crystal, space group, case, functional, remark, result, experiment
orthorhombic Nb2CSi, Imm2, -, r2SCAN+rVV10+SOC, "doubtful: the cells may differ in a second way, such as a distortion that only some of them made, so their differences needn't come from the stated change", density of states within about 0.2 eV of the Fermi energy 0.266 states/eV per atom; Fermi velocity averaged over the Fermi surface 2.702 10⁵ m/s, -
LaFBr2, P63/mmc, on the lattice of LaFI2, PBEsol+D3, without LO-TO splitting, top zone-centre optical mode 307 1/cm, -
rhombohedral scandium orthoaluminate, R32, -, PET-OMAD-S (machine-learned potential), without LO-TO splitting, top zone-centre optical mode 667 1/cm, -
rhombohedral Ag2PbSnCl6, R3, -, PBE0, -, V/N 29 Å3/atom, -
tetragonal CaYPt2, P4/mmm, +1.5% strain applied along the [001] axis, DFT-LDA, -, theoretical band-gap energy 0.0 eV, -
Sn2Si3, Cm, on the lattice of Ge2Si3, vdW-DF2, -, density of states within about 0.2 eV of the Fermi energy 0.068 states/eV per atom, -
monoclinic Na2In2OSe3, C2, -, HISS, -, theoretical smallest direct gap 2.721 eV; modulus of rigidity (Hill average) 11.35 GPa; Hill-averaged Young's modulus 30.60 GPa; isotropic Poisson ratio (VRH) 0.348; longitudinal acoustic velocity (polycrystalline average) 3.366 km/s; shear sound speed (polycrystalline) 1.626 km/s, -
rhombohedral CdAt2, R-3m, external pressure of 2 GPa, r2SCAN+D3(BJ), -, theoretical smallest direct gap 1.819 eV, -
Mg2SiO4, Fd-3m, -, DFT-LDA, -, theoretical band-gap energy 5.3 eV, "Mg2SiO4 (forsterite, Pnma): band gap 8.7 eV (300 K, normal-incidence specular reflectance)"
PdAl2, Fm-3m, +2.4% biaxial strain in the (001) plane, optB88-vdW, without LO-TO splitting, top zone-centre optical mode 285 1/cm, -
tetragonal Ti2CuSn, P4/mmm, -, DFT-LDA, -, V/N 15 Å3/atom, -
Ga5As4Sb, R3m, at 3 GPa, r2SCAN meta-GGA, -, V/N 23 Å3/atom, -
monoclinic TiZrS3Se, Cm, -, MN15-L, -, theoretical band-gap energy 0.7 eV, -
rocksaline MgMoN2, -, +3% isotropic strain within the (10-10) plane, r2SCAN meta-GGA, -, c 10.84 Å; ρ 6.090 g/cm3; average nearest-neighbor distance 2.125 Å; shortest Mg nearest-neighbour distance 2.172 Å; d_max from Mg to its first coordination shell 2.215 Å; strain perpendicular to the (10-10) plane -1.231 %, "unstrained MgMoN2 (P63/mmc): a = 2.911, c = 10.55 Å (298 K, diffraction)"
orthorhombic TaW2Ti, Imm2, in the unit cell of TaW2Mo, HSEsol, -, theoretical band-gap energy 0.0 eV, -
tetragonal strontium thioaluminate, I422, +1.6% isotropic strain within the (110) plane, GGA-PBEsol, -, static dielectric constant ε0 10, -
cubic PbTiF6, Fm-3m, -3% strain applied along the [001] axis, r2SCAN meta-GGA, -, ρ 3.885 g/cm3; average nearest-neighbor distance 1.923 Å; shortest F nearest-neighbour distance 1.851 Å; d_max from F to its first coordination shell 1.872 Å; mean lateral strain ε_lat 0.296 %, -
monoclinic TlGaPBi, Cc, -, GGA-PBEsol, -, lowest optical-branch frequency at the BZ center (negative for an imaginary mode) 23.61 1/cm, -
tetragonal Nb5Mo3, P4/mmm, "(100) biaxial strain, ε∥ = +2%, ε⊥ = 0", r2SCAN meta-GGA, -, density of states within about 0.2 eV of the Fermi energy 0.850 states/eV per atom; strain energy 20.30 meV per atom; mean in-plane stress σ∥ (positive = tensile) 8.889 GPa, -
wurtzite CdS, P63mc, +1% uniaxial strain along [0001], PET-OMat-S (machine-learned potential), -, V/N 26 Å3/atom, unstrained CdS (P63mc): volume 25.12 Å³/atom (diffraction)
Ag4TeS7, P1, -, PET-OMat-S (machine-learned potential), -, Debye temperature from elastic constants 163.4 K, -
hexagonal PtNi5, P-6m2, -, HSEsol, -, density of states within about 0.2 eV of the Fermi energy 0.436 states/eV per atom; spin polarization around the Fermi energy -42.35 %; largest local spin magnetic moment μ_spin 1.249 μB, -
cubic Lu3FeSb, Pm-3m, -, GGA-PBEsol, -, Debye temperature from elastic constants 197.2 K, -
trigonal ZrTi2Pd3Si3, P3m1, -, PET-OMat-S (machine-learned potential), -, lowest optical-branch frequency at the BZ center (negative for an imaginary mode) 80.01 1/cm, -
rhombohedral In5N2PAs2, R3m, "(0001) biaxial strain, ε∥ = +2.4%, ε⊥ = 0", GGA-PBEsol, -, theoretical band-gap energy 0.0 eV, -
wurtzite SiGe, P63mc, +1.2% shear strain between [11-20] and [0001], GFN1-xTB (tight binding), -, lowest optical-branch frequency at the BZ center (negative for an imaginary mode) 62.38 1/cm, -
cubic CsRbNaAlH6, F-43m, -0.5% isotropic strain within the (001) plane, HSE06 hybrid DFT, -, theoretical smallest direct gap 3.642 eV, -
rhombohedral Ti2ZnAl3, R-3m, -, HSE06 hybrid DFT, -, heat of formation -0.4 eV/atom, -
HfMoB2, Amm2, -, PET-OMAD-S (machine-learned potential), -, heat of formation -0.8 eV/atom, -
tetragonal CdPdAu6, I4/mmm, external pressure of 4 GPa, GGA-PBEsol, -, V/N 16 Å3/atom, -
tetragonal Nb4Mo, I4/m, -, GGA-PBEsol, -, lowest optical-branch frequency at the BZ center (negative for an imaginary mode) 167.8 1/cm; ρph(300 K) in the ab plane 15.01 uOhm cm; phonon-limited resistivity along the c axis at room temperature 11.95 uOhm cm; λ 0.825; electronic mean free path at room temperature 4.499 nm, -
CsZnSb, P-6m2, -, HSE06 hybrid DFT, -, theoretical band-gap energy 1.1 eV, -